crystal & symmetry & theory & volume [Å³ per atom] & experimental value \\
\hline
Ge2SnSiO8 & P1 & PBEsol & 15.7 & - \\
rhombohedral TiAl₄ & R3̄m, no. 166 & PBE & 16.7 & - \\
MnFeTe2 & P-3m1 & SevenNet-l3i5 (machine-learned potential) & 21.0 & - \\
hexagonal YNb₆Sn₆ & P6/mmm, no. 191 & PBE & 21.5 & volume = 20.92 Å³/atom (293 K, diffraction) \\